Simulation summary

cubic aluminum antimonide by SevenNet-0 (machine-learned potential) => cell volume per atom 30.2 A^3/atom [measured: volume 28.86 Å³/atom (diffraction)]
Cs3K9Zn2Se8 in Cm by PET-OMat-S (machine-learned potential) => E_form -1.07 eV atom⁻¹
rutile VO2 in P42/mnm, (100) surface, 11.3 Å film by DFT-PBE => E_vac − EF 5.62 eV [measured: VO2 (P21/c): work function 4.81 eV]
Br4CdCl2Ge, freestanding sheet by DFT-PBE => calculated band-gap energy 1.88 eV
ordered GaSe0.5S0.5 in R3m, point defect Te_S, substituted fraction x = 1/7 by PBE+D3(BJ) => lattice constant a 3.727 Å, lattice parameter c 23.79 Å, mean distance between the dopant and its 3 nearest neighbours 2.648 Å, ΔV_atom/V_atom 2.952 %
InTe (indium monotelluride) in P-6m2, freestanding sheet, 1L by PBE+D3(BJ) => harmonic mean of the directional hole effective masses 3.101 m₀
W2MoSi6 in Immm, (001) surface, 9.7 Å film by DFT-r2SCAN => D(E) averaged from about 0.2 eV below to about 0.2 eV above EF 0.477 states/eV per atom
Co2NiRuSi8 in Pmm2 by DFT-PBE => density 5.144 g/cm^3, nearest-neighbor distance averaged over all atoms 2.329 Å, lattice constant a 3.806 Å, lattice parameter b 5.534 Å, lattice parameter c 7.698 Å, mean separation ⟨d⟩ between nickel and its 8 closest neighbors 2.358 Å
tetrataenite (FeNi), (110) facet, film thickness 7.1 Å by vdW-DF2 => E_vac − EF 4.32 eV
AgClGaSb in R3m by SevenNet-0 (machine-learned potential) => E_form -0.34 eV atom⁻¹
ordered Sn0.25Si0.25Ge0.5(110) surface in I-42d, hydrogen-terminated film, 4.2 Å thick by DFT-r2SCAN => EA 2.90 eV
θ-alumina(100) surface in C2/m, film thickness 11.6 Å by DFT-PBE => nearest-neighbor distance averaged over all atoms 1.807 Å, distance between the top and bottom atomic planes of the slab 9.749 Å, shortest nearest-neighbor distance 1.770 Å
hexagonal diamond (carbon), (10-11) facet, hydrogen-terminated film, 6.8 Å thick by DFT-PBE => calculated band-gap energy 2.68 eV [measured: bulk C (diamond II, Fd-3m): band gap 5.47 eV]
alpha-cadmium diphosphide, neutral point defect V_P (site 1 of 2), Cd-rich environment, 24 atoms per supercell by PET-OMat-S (machine-learned potential) => formation energy E_f 1.51 eV
BN (boron nitride), point defect Al_B in a sheet, substituted fraction x = 1/16 by DFT-PBE (remark: doubtful) => valence band maximum below the vacuum level 5.83 eV
As3SbSeTe5 in P1 by DFT-PBEsol => calculated largest Eg near the Fermi energy 0.327 eV, calculated electronic gap between occupied and empty levels 0.327 eV